Computed values

a learned potential, on a structure that the potential relaxed and DFT didn't run on V2N [I41/amd] finished: volume by a learned potential, on a structure that it relaxed and DFT didn't = 10.71 Å³ per atom, formation energy by a learned potential, on a structure that it relaxed and DFT didn't = -0.883 eV per atom, energy above rivals by a learned potential, on a structure that it relaxed and DFT didn't = 111 meV per atom [measured: V2N (P-31m): formation enthalpy -264.5 kJ/mol (298 K)]
PBEsol run on Ir2Zn2B [P4/mbm] finished: density = 13.27 g/cm³, energy above competing phases = 56 meV/atom, states at Fermi level = 0.40 per eV per atom
r2SCAN+rVV10 run on cubic SrZn4Te5 [P213] finished: bulk modulus = 39 GPa
r2SCAN run on tetragonal RaRhAl4 [P4/nbm] finished: magnetic moment = 0.00 μB/atom
r2SCAN run on cubic NaSr7Ge8O24 [Pm-3m] finished: volume = 10.9 Å³/atom
r2SCAN run on PdAl3F12 [P-1] finished: volume = 11.0 Å³/atom
r2SCAN run on tetragonal Y2NiOs3Si4 [P-4m2] finished: magnetic moment = 0.00 μB/atom
r2SCAN run on monoclinic Ir2Al9 [P21/c], elements: metals finished: energy of the cheapest swap of two unlike atoms = 2.47 eV
a hybrid's calculation of manganese's light (HSE06 ΔSCF on r2SCAN+U's structure, scaled to measurement) run on orthorhombic SrCdB8O14 [Pmn21], ion: Mn2+, site: Cd finished: energy of Mn²⁺'s emission = 2.4 eV
r2SCAN run on YZrCN [P4/mmm], (110) surface finished: surface energy = 1.32 J/m2
r2SCAN run on normal spinel Mg2SnO4 [Fd-3m] finished: formation energy = -2.49 eV/atom
r2SCAN+U+rVV10 run on tetragonal dicopper sulfate(231) [I41/a] (remark: may be polar) finished: surface energy = 0.39 J/m2
r2SCAN run on Ba2V2O5 [P4/mmm] finished: shear modulus = 65 GPa, Young's modulus = 167 GPa
r2SCAN+rVV10 run on tetragonal Ba3O2Te [I4/mmm] finished: formation energy = -2.59 eV/atom
r2SCAN run on orthorhombic lead aluminate [Cmcm] finished: electronic permittivity = 3.68, lowest optical vibration at Γ = 36 cm⁻¹, highest vibration at Γ, with the longitudinal shift = 940 cm⁻¹
HSE06 run on Be9C3N2 [I-4m2] finished: calculated band gap = 2.47 eV